First-principles data

## AlCu [P4/mmm]
DFT (r2SCAN) results
volume: 13.0 Å³ per atom
experiment: AlCu (C2/m): volume = 14.03 Å³/atom (diffraction)

## MgZnAl4O8 [F-43m]
RPBE results
volume: 10.0 Å³ per atom

## Al2AsP [Cm]
DFT-PBEsol results
volume: 21.6 Å³ per atom

## Zn3Se2S [Imm2]
PET-OMAD-S+D3(BJ) (machine-learned potential) results
volume: 20.6 Å³ per atom